Calculated properties

Task: estimate the PBEsol result for Al2CO (R-3m) (+2% biaxial strain in the (11-20) plane) (remark: without LO-TO splitting).
Answer: highest-frequency Γ mode without LO–TO splitting 726 cm⁻¹

Task: estimate the PET-MAD-S 1.6 (machine-learned potential) result for trigonal ordered In$_{0.5}$Al$_{2.5}$P$_2$Bi (P3m1, no. 156) (remark: without LO-TO splitting).
Answer: highest-frequency Γ mode without LO–TO splitting 433 cm⁻¹

Q: What does evGW@r²SCAN give for Sc2GaAlN4 (P2/m) (-1% uniaxial strain along [100])?
A: The calculated lowest direct bandgap is 2.673 eV.

Q: What does optB88-vdW give for orthorhombic Nb$_2$VCu$_2$ (Fmmm, no. 69)?
A: The average DOS within approximately ±0.4 eV of the Fermi level is 0.683 states/eV per atom.

Task: estimate the PBEsol result for cubic PtAuAl$_2$ (Fm-3m, no. 225).
Answer: bulk modulus 171 GPa

Q: What does optB88-vdW give for orthorhombic In$_3$GaN$_3$Sb (Pmm2, no. 25)?
A: The average DOS within approximately ±0.2 eV of the Fermi level is 0.143 states/eV per atom.

Task: estimate the r2SCAN result for trigonal Al$_2$B (P-3m1, no. 164).
Answer: formation energy from the elements 0.01 eV atom⁻¹

Task: estimate the MACE-MPA-0 (machine-learned potential) result for A15 trivanadium silicide (+1.6% axial strain in the [111] direction) (remark: without LO-TO splitting).
Answer: highest-frequency Γ mode without LO–TO splitting 303 cm⁻¹

Q: What does PBEsol give for trigonal SnSi$_5$C$_6$ (P3m1, no. 156)?
A: The Θ$_D$ (elastic) is 907.6 K and the hole effective mass (harmonic mean over directions) is 0.610 m_0.

Q: What does BEEF-vdW give for monoclinic Zr$_2$SnPtSe$_4$Te$_4$ (Cm, no. 8)?
A: The average volume per atom is 30.5 Å^3/atom.

Q: What does GW (G₀W₀@r²SCAN) give for orthorhombic AlB$_2$N$_3$ (Cmc2$_1$, no. 36)?
A: The calculated lowest direct bandgap is 6.526 eV.

Q: What does vdW-DF3-opt2 give for rhombohedral Cd$_2$YBiO$_6$ (R3, no. 146)?
A: The hole effective mass (harmonic mean over directions) is 3.342 m_0.

Q: What does B3LYP give for orthorhombic In$_3$PAs$_2$ (Cmc2$_1$, no. 36)?
A: The calculated VBM–CBM gap is 1.02 eV.
Experimentally, In3PAs2 (alloy, F-43m) has a band gap of 0.7 eV (0 K, transmission edge and photoluminescence).

Task: estimate the PET-OMAD-S (machine-learned potential) result for rhombohedral PbSi$_3$Ge$_4$ (R3m, no. 160) (remark: without LO-TO splitting).
Answer: highest-frequency Γ mode without LO–TO splitting 382 cm⁻¹

Task: estimate the r²SCAN+SOC result for TaMoW8 (P-1).
Answer: average volume per atom 16.1 Å^3/atom

Q: What does GFN1-xTB (tight binding) give for monoclinic ordered Ge$_{0.625}$Si$_{0.375}$ (Cm, no. 8) (under biaxial strain of -2% in the (010) plane)?
A: The strain energy per atom is 8.495 meV/atom and the mean in-plane normal stress in the tension-positive convention is -2.884 GPa.